Formula, Space group, Case, Method, Remark, Result, experimental value
wurtz-stannite Cu₂MnSiS₄, -, "neutral Mn vacancy defect (Vac_Mn), supercell of 32 atoms", HSE06, -, calculated widest gap near the Fermi level 2.095 eV; calculated gap between filled and empty levels 0.000 eV; net spin moment of the cell 13 μB; largest spin moment on one atom 4.448 μB, -
CsRbSn2O3, R-3m, "neutral Sn vacancy, 28-atom cell", HSE06, "doubtful: the moment doesn't fit the electron count, so bands are partly filled on this k-mesh", calculated widest gap near the Fermi level 1.861 eV; calculated gap between filled and empty levels 0.000 eV; net spin moment of the cell 1.75 μB; largest spin moment on one atom 0.119 μB, -
triclinic MgGaAlSe₂Te₂, P1, "S dopant on a Se site (S_Se) (site 2 of 2), x_S = 10%", r2SCAN+D3(BJ)+SOC, -, calculated widest gap near the Fermi level 2.151 eV; calculated gap between filled and empty levels 2.151 eV, -
rhombohedral Mg₂CoWO₆, R3, "Ni dopant on a Mg site (Ni_Mg) (site 1 of 2), on 1 of 8 sublattice sites", MS-PBEl, -, calculated widest gap near the Fermi level 1.640 eV; calculated gap between filled and empty levels 1.640 eV, -
Ba2LaRuO6, P-1, -, PBE0, not the ground state, calculated widest gap near the Fermi level 2.970 eV; calculated gap between filled and empty levels 2.970 eV; largest spin moment on one atom 1.890 μB, "ordered moment 1.96 μB (powder, for Ru, neutron diffraction)"
monoclinic AgCdAlTe₃, Cm, "Ga dopant on a Cd site (Ga_Cd), on 1 of 6 sublattice sites", DD-r2SCANH, -, calculated widest gap near the Fermi level 0.519 eV; net spin moment of the cell 1 μB; largest spin moment on one atom 0.196 μB, -
rhombohedral ordered K₀.₈Na₀.₂At, R-3m, "Se dopant on an At site (Se_At) (site 2 of 3), on 1 of 15 sublattice sites", rVV10, -, calculated widest gap near the Fermi level 2.147 eV; calculated gap between filled and empty levels 0.093 eV, -
monoclinic Nb₄Rh₅As₅, C2, "Fe dopant on a Rh site (Fe_Rh) (7-fold site), on 1 of 10 sublattice sites", GW (G0W0@r2SCAN), -, calculated widest gap near the Fermi level 0.516 eV; calculated gap between filled and empty levels 0.516 eV, -
VPt₂SSe₅, -, "neutral Pt vacancy defect (Va_Pt) (next to 6 Se) in a sheet, supercell of 27 atoms", HSE06, -, calculated widest gap near the Fermi level 1.073 eV; calculated gap between filled and empty levels 1.073 eV; net spin moment of the cell 3 μB; largest spin moment on one atom 1.361 μB, -
ordered Zr₀.₅Ti₀.₅S₂, -, ultrathin sheet, HSE12s, -, calculated widest gap near the Fermi level 1.361 eV; calculated gap between filled and empty levels 1.361 eV, -
monoclinic TaNbO₅, P2₁/m, -, r²SCAN, -, calculated widest gap near the Fermi level 2.622 eV; calculated gap between filled and empty levels 2.622 eV, -
orthorhombic KLaTi₂O₆, Imm2, "neutral La-on-K antisite (La_K), supercell of 40 atoms", HSE06, -, calculated widest gap near the Fermi level 3.717 eV; calculated gap between filled and empty levels 0.000 eV, -
RbAgO2, C2/c, "Se substituting for O, 1 in 16", r2SCAN+D4, -, calculated widest gap near the Fermi level 1.432 eV; calculated gap between filled and empty levels 1.432 eV, -
cubic Ba₄PbSn₃O₁₂, Im-3m, "Ge dopant on a Sn site (Ge_Sn), on 1 of 6 sublattice sites", HSE06, doubtful, calculated widest gap near the Fermi level 1.301 eV, -
sodalite-type Mg₄P₆N₁₂S, -, -, BLYP, -, calculated widest gap near the Fermi level 5.117 eV; calculated gap between filled and empty levels 5.117 eV, -
hexagonal ordered In₁.₅Al₀.₅O₃, P-6m2, -, LDA, -, calculated widest gap near the Fermi level 1.171 eV; calculated gap between filled and empty levels 1.171 eV, -